With r²SCAN+U, we obtain for F₄Mn₃O₂ [C2, No. 5] a N_V (300 K) of 1.6e+20 cm^-3, a splitting between the top valence band and the next same-spin band of 0.30 eV and a ΔE to VB top of opposite spin of 1.92 eV.
With DFT-r2SCAN, we obtain for EuOs4B4 [P42/n] a B quadrupolar coupling magnitude of 1.47 MHz and a position of the highest-frequency peak in the boron NQR spectrum of 0.752 MHz.
Calculations on AuCa₂Ge [P4/mmm, No. 123] with DFT-r2SCAN yield a reflectivity at 450 nm of 46 %, a reflectivity at 550 nm of 59 %, a reflectivity at 633 nm of 72 % and a reflectivity at 650 nm of 74 %.
With DFT-r2SCAN, we obtain for Cu₆MgS₆ [R3̄m, No. 166] a principal component of the electric field gradient at the magnesium site of 0.22 ×10²¹ V/m², an EFG asymmetry parameter η at the Mg site of 0.09, a Mg quadrupolar coupling magnitude of 1.08 MHz and a position of the highest-frequency peak in the magnesium NQR spectrum of 0.322 MHz.
Calculations on La3CrIn3Ge2 [P-62m] with DFT-r2SCAN yield a partial DOS of Ge 4p states at E_F per eV and Ge atom of 0.099.
With DFT-r2SCAN, we obtain for C₂Fe₁₄Ga₃Y₂ [C2/m, No. 12] an yttrium site moment of -0.11 μB and a carbon site moment of -0.14 μB.
With DFT-HSE06, we obtain for Rb2BaCr3F12 [R-3m] a calculated band gap in one spin channel of 9.10 eV.
Calculations on As₂CrCsO₇ [P2₁/c, No. 14] with r²SCAN+U yield an average volume per atom of 15 Å³/atom. Measurements on As2CrCsO7 (P21/c) find a volume of 15.05 Å³/atom (293 K, diffraction).
Calculations on Fr₃O₄Tc [Pmn2₁, No. 31] with DFT-HSE06 yield a calculated direct gap E_g^dir of 1.52 eV.
With r²SCAN+U, we obtain for Fe₂O₄Y [P1̄, No. 2] a first-neighbor distance r(Fe–O) of 1.95 Å and a first-neighbor distance r(Y–O) of 2.24 Å.
Calculations on Tl3Bi3PaS8 [R-3m] with r²SCAN+rVV10 yield a 6d-projected electron count per Pa site in the occupied bands of 2.4, a 5f-projected electron count per Pa site in the occupied bands of 1.8, a protactinium 5f band centre (filled states only, valence band top at zero) of -1.34 eV, a 3p-projected electron count per S site in the occupied bands of 4.6 and a sulfur 3p band centre (filled states only, valence band top at zero) of -3.62 eV.
With r²SCAN+U+rVV10, we obtain for I₈In₂Mn₃ [C2/m, No. 12] a ΔE_hull of 68 meV atom⁻¹, a volumetric mass density of 4.74 g cm⁻³ and an energy of formation including the spin-orbit interaction of -0.662 eV atom⁻¹.
With DFT-r2SCAN, we obtain for La2RhAu3 [Pmm2] a first-neighbor distance r(Rh–Au) of 2.62 Å, a NN Au–Au separation of 2.72 Å, a first-neighbor distance r(La–Rh) of 2.77 Å and a first-neighbor distance r(La–Au) of 3.03 Å.
With DFT-r2SCAN, we obtain for austenite GaMn₂Ni a 400–700 nm absorption cross section per volume of a sphere in water in the small-particle limit of 12 μm²/μm³ and a 700–1350 nm absorption cross section per volume of a sphere in water in the small-particle limit of 7.1 μm²/μm³.
With DFT-HSE06, we obtain for CeCoO₄Rb [P2₁/m, No. 11] a calculated direct gap E_g^dir of 3.18 eV.
Calculations on Hf3NiSi3 [C2/m] with DFT-r2SCAN yield an average volume per atom of 16 Å³/atom.